Computed values

EAM (force field) predicts that a (10-10) slab of Co5 Fe1 [P-3m1] (thickness t = 6.8 Å) (remark: doubtful: the cells may differ in a second way, such as a distortion that only some of them made, so their differences needn't come from the stated change) has a surface energy of 2.1 J m-2. rVV10 predicts that a neutral vacant tantalum site (site 2 of 2) in Mo1 Nb2 Se10 Ta2 [R3m] (45-atom supercell, elemental reference states) has an E_form of 3.7 eV. HSE06 predicts that a slab model of the (100) surface of Ag1 Ti1 Zr1 (roughly 9 angstroms thick) has a density of states within about 0.2 eV of the Fermi energy of 0.585 states/eV per atom. r2SCAN predicts that tellurium at the aluminum position in chalcopyrite CuAlSe2 [I-42d] (x_Te = 10%) has a total magnetization of the cell of 1 μ_B and a largest single-site spin moment (m_max) of 0.243 μ_B. r²SCAN+SOC gives hafnium at the vanadium position (site 1 of 2) in C3 Nb1 Ta1 V1 [P3m1] (x_Hf = 16.7%) a density of states within about 0.4 eV of the Fermi energy of 0.404 states/eV per atom. LDA predicts that Al substituting for Sn in ZrSnS2Se2 [P-1] (1 in 4) (remark: doubtful: it includes the strain energy of another functional's geometry) has a ΔE_sub of -0.8 eV. rVV10 predicts that a sheet of GaSF [Pnnm] (3 layers) has an energy of cleavage of 0.5 J m-2. r2SCAN gives Hf1 Mg2 Ni4 Zr1 [Cmmm] a density of states within about 0.4 eV of the Fermi energy of 0.701 states/eV per atom and a mixing energy relative to MgZrNi2 and MgHfNi2 in the P4/mmm structure of 1.068 meV atom⁻¹. SG4 predicts that a (010) slab of Cu5 Pd1 Zn6 [Cmmm] (thickness t = 11.4 Å) has a vacuum work function of 4.4 eV. HSE12s gives a (10-10) slab of Al3 Au1 Pt2 Zr3 [P-62m] (thickness t = 5.9 Å) a theoretical band gap Eg of 0.0 eV. r2SCAN predicts that a (001) slab of Nb1 Si6 Ti2 [C222] (thickness t = 13.1 Å) has a surface energy of 2.1 J m-2. PBEsol predicts that the neutral gallium self-interstitial in Ga3 Mg1 [Pm-3m] (32-atom host supercell, Ga-rich regime) has an E_form of 0.7 eV. PBEsol predicts that a slab model of the (10-10) surface of Ba1 Ga5 (about 8 Å thick, with platinum in place of the outermost gallium) has a vacuum work function of 3.4 eV. r²SCAN+D3(BJ)-ATM predicts that the (110) surface of TiIrCuAl [F-43m] (8.5 Å film) has a surface energy of 2.1 J m-2. r2SCAN predicts that the (001) surface of Li2TeS3 [P21/c] (7.7 Å film) has a theoretical minimum direct energy gap of 1.447 eV. Measurements on bulk Li2TeS3 (P21/c) find a band gap of 1.95 eV (powder, diffuse reflectance). optPBE-vdW predicts that antimony at the silicon position (site 1 of 4) in C3 Ge5 Si4 Sn4 [P1] (1-in-8 replacement) has a density of states within about 0.4 eV of the Fermi energy of 0.113 states/eV per atom. r²SCAN+rVV10 gives silver at the palladium position in Cu2 Hf2 Pd1 [P4/mbm] (1-in-6 replacement) a density of states within about 0.4 eV of the Fermi energy of 0.704 states/eV per atom. PBEsol predicts that a (001) slab of Ca1 P1 Zn1 [C2/m] (thickness t = 6.3 Å) has a surface energy of 0.5 J m-2. MS-B86bl gives Ca3 Mg4 Y2 [P-3m1] a theoretical band gap Eg of 0.0 eV. r2SCAN gives a (010) film of Ba5ZnIn2 (about 7 Å thick (on the ordered crystal's own axes), with Ca for the outermost Ba) a vacuum work function of 2.8 eV. PET-OMat-S (machine-learned potential) gives GdVO3 [Pnma] (remark: not the ground state; without LO-TO splitting) a top zone-centre optical mode of 655 1/cm. PBEsol predicts that Mo2 Sb3 [C2/m] has a density of states within about 0.4 eV of the Fermi energy of 0.487 states/eV per atom. r2SCAN gives the (100) surface of PtPd2Ag6 [C2/m] (4.2 Å film) a theoretical band gap Eg of 0.0 eV. BEEF-vdW gives a neutral tantalum-on-zinc antisite defect in Ir1 Rh1 Ta1 Zn1 [I-4m2] (32-atom supercell, elemental reference states) (remark: doubtful: it includes the strain energy of another functional's geometry) an E_form of 1.0 eV. rVV10 gives a neutral vanadium-on-zirconium antisite defect in Hf1 V4 Zr1 [F-43m] (24-atom supercell, elemental reference states) (remark: doubtful: it includes the strain energy of another functional's geometry) an E_form of 0.2 eV. PBEsol gives a (100) slab of F4 Ir1 [Fdd2] (thickness t = 11.7 Å) an electron affinity χ of 7.2 eV. PBEsol predicts that Co1 Ga1 Li1 Ta1 [F-43m] has a frequency of the lowest Γ-point optical mode (negative values denote imaginary frequencies) of 193.3 1/cm. SevenNet-l3i5 (machine-learned potential) gives BaCaHgBi2 [Cmc21] a Hill shear modulus of 8.88 GPa, an aggregate Young's modulus Y (VRH) of 24.01 GPa, a Voigt-Reuss-Hill Poisson ratio ν_VRH of 0.352, a longitudinal sound velocity vl (polycrystalline) of 2.289 km/s, a polycrystalline transverse sound velocity of 1.094 km/s and a Debye temperature derived from elastic moduli of 111.3 K. SevenNet-l3i5 (machine-learned potential) predicts that gallium at the silicon position (site 4 of 4) in Ir1 Nb4 Pd3 Si4 [Pm] (1-in-8 replacement) has a ΔE_sub of 0.9 eV. r²SCAN+SOC gives a neutral Zr-on-Ge antisite in Zr4GeP2 [P21/m] (28-atom cell) a density of states within about 0.4 eV of the Fermi energy of 0.532 states/eV per atom. HSE06 predicts that a (010) slab of Cd3 Pb1 Se2 Te2 [Amm2] (thickness t = 10.1 Å) has a theoretical band gap Eg of 2.2 eV. PBEsol gives the (100) surface of Ti5WGe2Si2 [Cmmm] (3.5 Å film) a surface energy of 2.0 J m-2.